MgPt$_2$Zr (P4$_2$/mmc, No. 131) | r2SCAN+SOC | formation enthalpy: -0.93 eV/atom
PbInIO$_6$ (P312, No. 149) | r2SCAN+rVV10 | theoretical lowest direct band-gap energy E$_{dir}$: 2.424 eV
Rh$_4$ZrY$_3$ (P4/mmm, No. 123), under biaxial strain of +2% in the (001) plane, other dimensions fixed | r²SCAN | mean distance to the closest neighbouring atom: 2.926 angstrom | shortest Y–X distance (X in the first shell): 2.965 angstrom | maximum distance from Y to its first-shell neighbors: 3.498 angstrom
full-Heusler Ru$_2$TiSi, [110] axis strained uniaxially by +0.5% | TM | electronic density of states near the Fermi level (within about 0.2 eV): 0.021 states/eV per atom | strain energy per atom: 0.325 meV per atom | tension-positive uniaxial stress: 1.823 GPa
KH (Fm-3m) | WC | cell volume per atom: 22.2 Å3/atom [measured: volume 23.15 Å³/atom (diffraction)]
ordered Sr$_{0.5}$Ca$_{0.5}$O (R$\bar{3}$m, No. 166), (0001) biaxial strain, ε = +2% | r²SCAN | theoretical E$_{gap}$: 3.83 eV
SnLi$_8$GeO$_8$ (Amm2, No. 38) | PBEsol | cell volume per atom: 10.0 Å3/atom
Pt4Cu3 (R3) | MS-B86bl (remark: doubtful: it includes the strain energy of another functional's geometry) | formation enthalpy: -0.12 eV/atom
Al$_7$Cu$_6$Co (P2/m, No. 10) | HSE06 | theoretical E$_{gap}$: 0.00 eV
VMnO$_4$ (Cmmm, No. 65) | PBEsol (remark: doubtful) | magnetization M: 0.53 Bohr magnetons per atom
In$_4$Pt (Im$\bar{3}$m, No. 229) | TPSS | formation enthalpy: -0.04 eV/atom
C$_{10}$H$_{12}$N$_4$O$_5$S (P1, No. 1) | rVV10 (remark: doubtful) | hole effective mass (harmonic mean over directions): 5.178 m0
HfMn$_2$TeO$_8$ (Cmmm, No. 65), magnetic ordering: ferromagnetic | PBEsol | maximum atom-resolved spin moment: 2.833 μB
FeRbF$_6$ (R$\bar{3}$, No. 148) | PBEsol | formation enthalpy: -2.15 eV/atom
InAgIrMg (P$\bar{4}$3m, No. 215) | LDA (remark: doubtful: it includes the strain energy of another functional's geometry) | configurational energy (F$\bar{4}$3m ordering taken as zero): -7.596 meV per atom
nitronium nitrate (N$_2$O$_5$) | HSE06+D3 | cell volume per atom: 12.0 Å3/atom [measured: volume 11.89 Å³/atom (diffraction)]